Q: What does PBEsol give for Cs2TlBr3 [Immm, no. 71]?
A: The incompressibility is 15 GPa.

Task: estimate the r2SCAN result for ZrV2N [Cmmm, no. 65].
Answer: cell volume per atom 13.4 Å3/atom

Task: estimate the HSEsol result for CoAu2In2 [P3m1, no. 156].
Answer: computed bandgap 0.00 eV

Q: What does r²SCAN+D3(BJ) give for Hf2Zr3Se4Te6 [Cm, no. 8] (-1.5% uniaxial strain along [100])?
A: The unit cell dimension a is 23.82 Å, the b-axis length is 3.887 Å, the lattice parameter c is 9.522 Å, the mass per unit volume is 6.617 g/cm^3, the average nearest-neighbour interatomic distance is 2.748 Å and the minimum first-shell coordination distance d_min of Hf is 2.662 Å.

Task: estimate the vdW-DF2 result for Cu2AlBO4 [I-4, no. 82].
Answer: enthalpy of formation -1.99 eV per atom

Q: What does HSE06 give for CsMg3ZnBiAs2 [Pmm2, no. 25]?
A: The mass per unit volume is 4.588 g/cm^3, the average nearest-neighbour interatomic distance is 2.816 Å, the unit cell dimension a is 4.460 Å, the b-axis length is 4.552 Å, the lattice parameter c is 11.23 Å and the mean Bi-site bond distance (CN = 8) is 2.952 Å.

Q: What does HSE06 give for MgSnN2 [Cm, no. 8]?
A: The computed minimum direct band gap is 1.683 eV.
In experiments on MgSnN2 (alloy, Fm-3m), the band gap is 2.3 eV.

Task: estimate the PBEsol result for InAl3N3Sb [Cm, no. 8].
Answer: enthalpy of formation -0.63 eV per atom

Q: What does PBEsol+D3(BJ) give for CsAlS2 [C2/c] (on the lattice of CsAlSe2)?
A: The effective mass of electrons is 0.33 mₑ.

Task: estimate the HSE06 result for PtCo4Ni3 [Pmm2, no. 25] (-2% biaxial strain in the (010) plane).
Answer: computed bandgap 0.00 eV

Task: estimate the TASK result for rock-salt ZnO [Fm-3m] (-1% uniaxial strain along [111]) (remark: doubtful).
Answer: hole conductivity effective mass (directional harmonic mean) 0.794 mₑ
Experiment gives unstrained ZnO (wurtzite, P63mc) a hole mass of 0.59 m_e.

Task: estimate the PBEsol result for HfZr3SiO10 [R3m, no. 160].
Answer: enthalpy of formation -3.17 eV per atom

Q: What does HSE06+D3(BJ) give for Hf2SnS5Se [P3m1, no. 156]?
A: The strong-absorption edge at α = 10 × 10⁴ cm⁻¹ is 2.637 eV, the reflectance at 589 nm is 26.90 %, the refractive index at 589 nm is 3.155, the imaginary refractive index (589 nm) is 0.001, the refractive index at 193 nm is 2.668 and the imaginary refractive index (193 nm) is 1.839.

Q: What does PBEsol give for Ti8CoPd3 [P4/mmm, no. 123] (+3% biaxial strain in the (110) plane)?
A: The average DOS within approximately ±0.4 eV of the Fermi level is 0.873 states/eV per atom, the spin polarisation of the electronic states near the Fermi level is -0.48 %, the strain-induced change in total energy is 17.04 meV per atom and the direction-averaged in-plane stress σ_ip (positive for tension) is 5.941 GPa.

Task: estimate the PBEsol result for Y3Hg4Al2 [C2/m, no. 12] (remark: without LO-TO splitting).
Answer: highest-frequency Γ mode without LO–TO splitting 287 1/cm

Task: estimate the PBEsol result for Au7Al3 [C2/m, no. 12].
Answer: average DOS within approximately ±0.2 eV of the Fermi level 0.243 states/eV per atom

Q: What does SevenNet-l3i5 (machine-learned potential) give for Ni2Ti3O8 [C2/m, no. 12] (remark: without LO-TO splitting)?
A: The highest-frequency Γ mode without LO–TO splitting is 661 1/cm.

Task: estimate the r2SCAN result for BeHg3SeTe3 [Amm2] (at 3 GPa).
Answer: strong-absorption edge at α = 10 × 10⁴ cm⁻¹ 1.840 eV, reflectance at 589 nm 36.53 %, refractive index at 589 nm 3.789, imaginary refractive index (589 nm) 0.971, refractive index at 193 nm 1.889 and imaginary refractive index (193 nm) 2.078

Task: estimate the PBEsol+SOC result for URuGa5 [P4/mmm, no. 123] (+3.6% shear strain between [110] and [001]) (remark: not the ground state; doubtful).
Answer: average DOS within approximately ±0.2 eV of the Fermi level 0.932 states/eV per atom, largest on-site spin moment 0.652 μB and maximum absolute m_orb over all atomic sites 0.592 μB

Task: estimate the WC result for InHBr2 [I4/mcm, no. 140].
Answer: incompressibility 19 GPa

Task: estimate the rVV10 result for Ni2PtAl3 [P3m1, no. 156] (+1% biaxial strain in the (10-10) plane, other dimensions held).
Answer: average DOS within approximately ±0.2 eV of the Fermi level 0.545 states/eV per atom, strain-induced change in total energy 2.783 meV per atom and direction-averaged in-plane stress σ_ip (positive for tension) 3.095 GPa

Task: estimate the TASK result for Li2BaNb2O7 [I4/mmm].
Answer: computed bandgap 2.51 eV

Task: estimate the ωB97X result for BeCu2GeTe4 [I-4, no. 82].
Answer: computed bandgap 4.80 eV

Q: What does PET-OMAD-S+D3(BJ) (machine-learned potential) give for InGa7Se7S [P3m1] (+1% biaxial strain in the (0001) plane)?
A: The cell volume per atom is 23.4 Å3/atom.

Q: What does BLYP give for Mg4SSe2Te [Aem2, no. 39]?
A: The strong-absorption edge at α = 10 × 10⁴ cm⁻¹ is 3.691 eV, the reflectance at 589 nm is 17.65 %, the refractive index at 589 nm is 2.449, the imaginary refractive index (589 nm) is 0.034, the refractive index at 193 nm is 1.904 and the imaginary refractive index (193 nm) is 1.742.

Q: What does M06-SX give for Pb3Mg3SSe5 [P3m1]?
A: The computed minimum direct band gap is 1.556 eV.

Task: estimate the HSE06 result for Li2Ba7Pb2P12O40 [P-1, no. 2].
Answer: cell volume per atom 14.8 Å3/atom
Measurements on it find a volume of 14.33 Å³/atom (296 K, diffraction).

Q: What does r2SCAN give for LaFeO3 [P4/mbm, no. 127]?
A: The cell volume per atom is 12.1 Å3/atom.
Measurements on LaFeO3 (Pnma) find a volume of 12.14 Å³/atom (275 K, diffraction).

Task: estimate the HSE06 result for Na2HgSnSSe3 [Cm] (remark: doubtful).
Answer: hole conductivity effective mass (directional harmonic mean) 1.010 mₑ

Q: What does r2SCAN give for CeAuOS [Cmme, no. 67] (+5.4% shear strain between [010] and [001])?
A: The average DOS within approximately ±0.2 eV of the Fermi level is 1.828 states/eV per atom, the spin polarisation of the electronic states near the Fermi level is 85.43 % and the largest on-site spin moment is 0.718 μB.

Q: What does PBEsol give for α-Ga2O3 [R-3c] (-1.2% biaxial strain in the (10-10) plane)?
A: The computed bandgap is 2.79 eV.
When unstrained Ga2O3 (α, corundum, R-3c) is measured, the band gap is 5.1 eV.

Q: What does vdW-DF-cx give for BaCuPS4 [I-4, no. 82] (+1.5% biaxial strain in the (001) plane)?
A: The computed minimum direct band gap is 2.419 eV.